Calculated properties

Formula & Symmetry & System & observed & Method & Remark & Result \\
\hline
Cs2ZrCl6 & Fm-3m & - & - & PBEsol & - & one-third of the trace of the high-frequency dielectric tensor 2.786; long-wavelength index of refraction (isotropic average) 1.669; linear birefringence (e-ray index minus o-ray index) 0.000 \\
BaAuTeF & P4/nmm & - & - & LDA & doubtful & total (electronic + ionic) dielectric constant 23.5 \\
MgS & P6₃mc & - & MgS (Fm-3m): density = 2.68 g/cm³ (pycnometry) & LDA & - & crystal density 2.133 g/cc; average nearest-neighbor distance ⟨d_NN⟩ 2.423 Å; length of lattice vector a 3.972 Å; length of lattice vector c 12.85 Å; Mg-site bond length averaged over the 4 nearest neighbours 2.425 Å \\
sinoite (Si₂N₂O) & - & uniaxial strain ∥ [100]: -1% & - & PBE & - & effective mass of electrons 0.46 m0 \\
AlIn₂GaO₆ & R3 & - & - & PBEsol & - & atomic volume 10.6 Å³ per atom \\
ScPb₂TaO₆ & Amm2 & +3.6% (010) biaxial strain & - & PBEsol & - & E_strained − E_unstrained 22.64 meV/atom; direction-averaged in-plane stress σ_ip (positive for tension) 6.862 GPa \\
LuAgZnP2 & P3m1 & - & - & HSE06@PBE & - & computed lowest direct band-gap energy E_dir 1.573 eV \\
InAlPSb & Pmm2 & +2.25% strain along the [100] axis, no transverse cell relaxation & - & optB88-vdW & - & computed band gap 0.22 eV \\
GeBi₂Te₄ & I-4m2 & - & GeBi2Te4 (alloy, R-3m): formation enthalpy = -114 kJ/mol (quantitative DTA) & AM05 & doubtful: it includes the strain energy of another functional's geometry & formation enthalpy -0.04 eV/atom \\
V₃CoAg₃O₈ & P-1 & - & - & PBE+U & - & net spin moment 0.07 Bohr magnetons per atom \\
Co2CuAl3 & C2/m & -3.6% biaxial strain in the (001) plane, other dimensions held & - & PBEsol & - & density of states within about 0.2 eV of the Fermi energy 0.609 states/eV per atom; spin polarization P close to the Fermi level -20.91 %; maximum atom-resolved spin moment 0.455 Bohr magnetons \\
GaAlP₂ & R3m & - & - & PBEsol & - & wavenumber of the lowest-lying optical phonon at the Brillouin zone centre (negative if imaginary) 89.52 cm⁻¹ \\